## SrTiV<sub>2</sub>O<sub>8</sub> (P-3m1), biaxial ε<sub>∥</sub> = +1.2%, (11-20) plane
GGA-PBEsol results
calculated band gap: 2.2 eV

## HgCr<sub>2</sub>O<sub>4</sub> (I4<sub>1</sub>/amd), biaxial ε<sub>∥</sub> = -2%, (100) plane
r²SCAN results
volume: 11 Å³ per atom
expt.: unstrained HgCr2O4 (Fd-3m): volume = 11.53 Å³/atom (293 K, diffraction)